First-principles data

compound, symmetry, case, measured, theory, remark, result
rhombohedral Sc5In2N7, "R-3m, #166", +2.25% (0001) biaxial strain, -, PBE, -, average electron effective mass 0.53 mₑ
rhombohedral Hg2BiCl, "R3m, #160", external pressure of 0.5 GPa, -, PBE+D4, -, atomic volume 32 Å3/atom
tetragonal ZrVC2, "P4/mmm, #123", -1.5% (001) biaxial strain, -, PBEsol, -, calculated energy band gap 0.0 eV
hexagonal close-packed Pd, -, -, -, PBEsol, -, elastic constant C13 145.6 GPa; elastic constant C33 300.9 GPa; elastic constant C44 32.52 GPa
VSnTe4, P3m1, spins ferromagnetic, -, PBE+D3(BJ), -, magnetization M 0.2 μB per atom
cubic Fe3Al, "Pm-3m, #221", external pressure of 12 GPa, -, MACE-MPA-0 (machine-learned potential), -, atomic volume 11 Å3/atom
orthorhombic W2MoN3, "Amm2, #38", +3% (010) biaxial strain, -, r2SCAN, -, DOS near E_F (about ±0.2 eV) 0.568 states/eV per atom
cubic HfSe2, "Fm-3m, #225", -, -, SevenNet-l3i5 (machine-learned potential), -, formation energy per atom -1.0 eV per atom
trigonal Hf2TiC3, "P-3m1, #164", -, -, PBE, -, DOS near E_F (about ±0.2 eV) 0.146 states/eV per atom
rhombohedral In3Ga2As5, "R3m, #160", "+1.6% biaxial strain parallel to (11-20), zero out-of-plane strain", -, PBEsol, -, calculated energy band gap 0.0 eV
rhombohedral K4CuAs2, "R-3m, #166", -, -, PBEsol, doubtful, magnetization M 0.1 μB per atom
trigonal GaAlAsSb, "P3m1, #156", -0.8% (0001) biaxial strain, -, GW (G₀W₀@PBE), -, "calculated direct gap E_g,dir 0.848 eV"
trigonal SiGe, "P3m1, #156", -, -, Tersoff (force field), -, elastic constant C44 50.11 GPa; Poisson's ratio (Voigt–Reuss–Hill average) 0.234; empirically predicted hardness H_V 8.436 GPa; longitudinal sound speed in the polycrystalline material 6.394 km/s; transverse elastic wave velocity in the polycrystal 3.770 km/s; θ_D from elastic constants 448.9 K
CaMgCd2Cl8, P2/m, +3.38% shear strain between [010] and [100], -, r2SCAN+D3(BJ), -, average electron effective mass 0.49 mₑ
orthorhombic W3MoSe4Te4, "Pmm2, #25", "+3% biaxial strain parallel to (010), zero out-of-plane strain", -, PET-OMat-S+D3(BJ) (machine-learned potential), -, energy difference ΔE with respect to the unstrained lattice 21.98 meV per atom; average in-plane stress (tensile positive) 4.997 GPa
delta-TiN, -, uniaxial strain ∥ [110]: +1%, unstrained TiN (Fm-3m): volume 9.51 Å³/atom (diffraction), PBEsol, -, atomic volume 9 Å3/atom
monoclinic Ba2SnGeF12, "C2/m, #12", -, -, PET-MAD-S 1.6 (machine-learned potential), -, min. optical phonon freq. at Γ (imag. as negative) -59.28 cm^-1
cubic Ba2CaOsO6, "Fm-3m, #225", +0.5% (111) biaxial strain, unstrained Ba2CaOsO6 (Fm-3m): volume 14.60 Å³/atom (diffraction), PBEsol, not the ground state, atomic volume 14 Å3/atom
Zn2SiO4, I-42d, +1.5% biaxial strain in the (001) plane, unstrained Zn2SiO4 (R-3): volume 12.52 Å³/atom (diffraction), r2SCAN, -, atomic volume 11 Å3/atom
InGaP2, P3m1, "+1.6% biaxial strain in the (0001) plane, other dimensions held", "unstrained Ga0.5In0.5P (alloy, F-43m): band gap 1.9 eV (298 K, direct, random alloy (disordered Ga/In))", GLLB-SC, -, calculated energy band gap 1.0 eV
rhombohedral Ge5SiN8, "R-3m, #166", -, -, PBE, -, average electron effective mass 0.32 mₑ
InAl4As3Sb2, R3m, -, -, PET-OMat-S (machine-learned potential), -, Voigt–Reuss–Hill shear modulus 30.40 GPa; VRH-averaged elastic modulus E 76.87 GPa; elastic constant C11 99.20 GPa; elastic constant C12 34.54 GPa; elastic constant C13 28.06 GPa; elastic constant C33 109.6 GPa
orthorhombic Tb9CoNi4Ge8, "Immm, #71", -, -, PBE, -, lattice parameter a 4.201 Å; unit-cell parameter b 9.153 Å; unit cell dimension c 22.71 Å
alpha-Ga4GeO8, -, +1% (010) biaxial strain, -, PBE+D3, -, average electron effective mass 0.25 mₑ